| formula | space group | system | theory | atomic volume [Å^3/atom] | experimental value |
|---|---|---|---|---|---|
| ordered Cd0.5Hg0.25Zn0.25Te | Pmm2, #25 | - | PET-OMAD-S (machine-learned potential) | 32.7 | - |
| V2CuSi | P4/mmm | - | HISS | 12.3 | - |
| W6MoRh | Cmmm | - | HISS | 15.4 | - |
| B2 PdAl | Pm-3m | -1.2% biaxial strain in the (001) plane | PET-MAD-S 1.6 (machine-learned potential) | 14.1 | - |
| α-tin monosulfide | - | - | HSE06 | 25.3 | volume 24.19 Å³/atom (diffraction) |
| PdSi2YZn | I-4m2, #119 | - | PBEsol | 16.4 | - |
| Ge2MgO7Zn4 | R3m, #160 | - | r2SCAN | 13.0 | - |
| AgTiZr | I4mm, #107 | +1% [100] uniaxial strain | EAM (force field) | 19.6 | - |